First-principles data

With GGA-PBE, we obtain for tetragonal YC2 (compare: mixture) a volume per atom (PBE) of 13.96 Å³/atom and a formation energy ΔE_f at the Perdew–Burke–Ernzerhof level of -0.213 eV per atom. Experimentally, YC2 (I4/mmm) has a volume of 13.95 Å³/atom (diffraction) and a formation enthalpy of -105 kJ/mol (298 K, solid-state galvanic cell).

Calculations on orthorhombic Mo2BC (space group Cmcm) (compare: mixture) with GGA-PBE yield a volume per atom (PBE) of 10.42 Å³/atom and a formation energy ΔE_f at the Perdew–Burke–Ernzerhof level of -0.269 eV per atom.

With GGA-PBE, we obtain for alpha-LaB3O6 (compare: structure) a volume per atom (PBE) of 10.83 Å³/atom and a formation energy ΔE_f at the Perdew–Burke–Ernzerhof level of -2.754 eV per atom. In the lab, it shows a volume of 10.53 Å³/atom (diffraction).

With GGA-PBE, we obtain for orthorhombic CaLaRh2P2 (space group Imm2) (compare: mixture) a volume per atom (PBE) of 20.07 Å³/atom and a formation energy ΔE_f at the Perdew–Burke–Ernzerhof level of -1.134 eV per atom.

With GGA-PBE, we obtain for tetragonal Zr2CuSb3 (space group P-4m2) (compare: mixture) a volume per atom (PBE) of 22.32 Å³/atom and a formation energy ΔE_f at the Perdew–Burke–Ernzerhof level of -0.471 eV per atom. In experiments on it, the volume is 22.51 Å³/atom (diffraction).

Calculations on CsCl-type CaPd (space group Pm-3m) (compare: elements) with GGA-PBE yield a volume per atom (PBE) of 22.13 Å³/atom and a formation energy ΔE_f at the Perdew–Burke–Ernzerhof level of -0.664 eV per atom.

With GGA-PBE, we obtain for B2 NiGa (compare: structure) a volume per atom (PBE) of 12.42 Å³/atom and a formation energy ΔE_f at the Perdew–Burke–Ernzerhof level of -0.354 eV per atom. Measurements on NiGa (Pm-3m) find a volume of 12.02 Å³/atom (diffraction) and a formation enthalpy of -89.7 kJ/mol, or -0.465 eV per atom (give or take 0.02, by high-temperature direct synthesis calorimetry).

Calculations on BaSn3 (space group P63/mmc) (compare: mixture) with GGA-PBE yield a volume per atom (PBE) of 32.41 Å³/atom and a formation energy ΔE_f at the Perdew–Burke–Ernzerhof level of -0.474 eV per atom. As measured, it has a volume of 30.93 Å³/atom (120 K, diffraction) and a formation enthalpy of -194.6 kJ/mol.

Calculations on fluorite-type PtGa2 (space group Fm-3m) (compare: mixture) with GGA-PBE yield a volume per atom (PBE) of 18.08 Å³/atom and a formation energy ΔE_f at the Perdew–Burke–Ernzerhof level of -0.573 eV per atom. In experiments on it, the volume is 17.21 Å³/atom (diffraction).

Calculations on delta-TaN (compare: structure) with GGA-PBE yield a volume per atom (PBE) of 10.77 Å³/atom and a formation energy ΔE_f at the Perdew–Burke–Ernzerhof level of -0.827 eV per atom. In the lab, TaN (P6/mmm) shows a volume of 11.28 Å³/atom (diffraction). In the lab, TaN (phase not stated) shows a formation enthalpy of -252.4 kJ/mol (298 K).